vdW-DF-C09 gives PdAu6Sn (space group I4/mmm) a volume of 17.6 Å³/atom.
WC gives VGe2 (space group I4/mmm, No. 139) a formation energy of -0.21 eV/atom.
MACE-MPA-0 (machine-learned potential) predicts that Lu3PdNi2 (space group P4/mmm, No. 123) (in the Sc3PdNi2 lattice) has an elastic constant C44 of 49.37 GPa, a Poisson's ratio (Hill average) of 0.361, a longitudinal speed of sound in a polycrystal of 4.170 km/s, a transverse speed of sound in a polycrystal of 1.945 km/s and an elastic Debye temperature of 255.3 K.
r²SCAN-L predicts that ZrSn3Te8 (space group Cm, No. 8) (remark: doubtful: it includes the strain energy of another functional's geometry) has a formation energy of -0.34 eV/atom.
r2SCAN gives Ba3SrPb2O6 (space group P-3m1, No. 164) (remark: doubtful) a hole mass (harmonic mean over directions) of 7.062 m_e.
PBEsol+DMFT predicts that Co4Ni4N (space group I4/mmm, No. 139) (ε = +3.6% along [001], all other strain components zero) has a largest lasting moment of a d shell in the paramagnet of 0.816 μB, a largest instantaneous moment of a d shell of 1.619 μB and a mass enhancement of the quasiparticles of 2.574.
HSE06 predicts that Ti2VNi3 (space group R-3m, No. 166) (remark: doubtful: it includes the strain energy of another functional's geometry) has a formation energy of -0.18 eV/atom.
r2SCAN gives Cd2Nb2O7 (space group C2/m, No. 12) a formation energy of -2.37 eV/atom.
r2SCAN predicts that YLuH2O2S2 (space group Pm) has a volume of 15.1 Å³/atom.
PET-OMat-S (machine-learned potential) gives TiPtGe (space group P-43m) a bulk modulus of 129 GPa.
r²SCAN0 gives K3Mg2F7 (space group I4/mmm) (-3% biaxial strain in the (001) plane, other dimensions held) a calculated smallest direct gap of 10.91 eV.
GW (G₀W₀@HSE06) gives Bi3S3O2 (space group I4/mmm, No. 139) a calculated band gap of 0.96 eV.
CHGNet 0.3.0 (machine-learned potential) gives SrRu2Ga5 (space group Immm) (+1.5% shear strain between [010] and [100]) (remark: doubtful: it relaxed to a cell whose proportions differ from the given one's by over 8%) an energy relative to the unstrained cell of 0.086 meV/atom and a shear stress of 0.120 GPa.
PBEsol predicts that ScAlSi2 (space group P-3m1) (on the lattice of YAlSi2) has a density of states within about 0.2 eV of the Fermi level of 0.330 states/eV per atom, a shear modulus (Hill average) of 27.27 GPa, a Young's modulus (Hill average) of 70.74 GPa, an elastic constant C11 of 112.9 GPa, an elastic constant C12 of 63.67 GPa and an elastic constant C13 of 30.59 GPa.
r2SCAN predicts that In2Ga2AsSb3 (space group R-3m, No. 166) (remark: doubtful) has a density of states within about 0.2 eV of the Fermi level of 0.547 states/eV per atom.
TASK gives Cd4HgS4Te (space group Imm2, No. 44) a calculated smallest direct gap of 1.456 eV.
r2SCAN gives BaVSbO6 (space group P312, No. 149) a density of 5.040 g/cm³, a mean distance to the nearest neighbour of 1.990 Å, a lattice constant a of 5.201 Å, a lattice constant c of 5.710 Å and a mean distance from the V site to its 6 nearest neighbours of 1.887 Å.
SevenNet-l3i5 (machine-learned potential) gives In5GeS4 (space group I4/m) a lowest optical phonon at the zone centre (negative if imaginary) of 38.94 cm⁻¹.
In experiments on Rb2PuO2Cl4 (C2/m), the volume is 26.12 Å³/atom (100 K, diffraction). PBEsol gives Rb2PuO2Cl4 (space group C2/m) a volume of 26.2 Å³/atom.
HSE06 gives CrB2 (space group R-3m) (-1.2% biaxial strain in the (10-10) plane) a density of states within about 0.2 eV of the Fermi level of 0.200 states/eV per atom.
PBEsol predicts that Ca2ZrSnS6 (space group P21/c) (+1.6% biaxial strain in the (001) plane) has a mean electron effective mass of 0.45 m_e.
When Se (P21/c) at ambient pressure is measured, the volume is 29.25 Å³/atom (150 K, diffraction). LDA predicts that Se (space group R-3m, No. 166) (pressurized to 8 GPa) has a volume of 19.8 Å³/atom.
PBEsol gives SrSc2HfO6 (space group R-3, No. 148) a volume of 13.9 Å³/atom.
EAM (force field) gives Ni2Pd5 (space group C2/m) a shear modulus (Hill average) of 50.01 GPa, a Young's modulus (Hill average) of 137.3 GPa, a Poisson's ratio (Hill average) of 0.373, a longitudinal speed of sound in a polycrystal of 4.714 km/s, a transverse speed of sound in a polycrystal of 2.124 km/s and an elastic Debye temperature of 296.6 K.
r2SCAN predicts that Ta2Ti2WRu3 (space group P4mm, No. 99) has a formation energy of -0.50 eV/atom.
PET-OMat-S (machine-learned potential) predicts that Cu2ZnPbS2Se2 (space group P1, No. 1) has a lowest optical phonon at the zone centre (negative if imaginary) of 64.59 cm⁻¹.
evGW0@r²SCAN gives Cs4KCuO2Te (space group P4/mmm, No. 123) a calculated band gap of 1.99 eV.
HSE12 predicts that MgMnF6 (space group Fm-3m, No. 225) (magnetic ordering: 90° spiral) has a calculated band gap of 5.83 eV.
HSE06+BSE predicts that CaTiP2O8 (space group C2/m, No. 12) (biaxially strained by +3.6% in the (100) plane) has a binding energy of the lowest direct exciton of 1.270 eV, an energy of the lowest bright exciton of 2.949 eV, a reflectance at 589 nm of 9.849 % and a refractive index at 589 nm of 1.915.
PBEsol predicts that Ag3HfF7 (space group Cm, No. 8) (+2.4% uniaxial deformation along [100]) has a mean electron effective mass of 0.64 m_e.
r2SCAN gives Ru2CoPt4Cu (space group P4/mmm, No. 123) a formation energy of 0.02 eV/atom.
MACE-MPA-0 (machine-learned potential) predicts that La2FeRhGe4 (space group Amm2, No. 38) (remark: without LO-TO splitting) has a highest zone-center phonon frequency of 252 cm-1.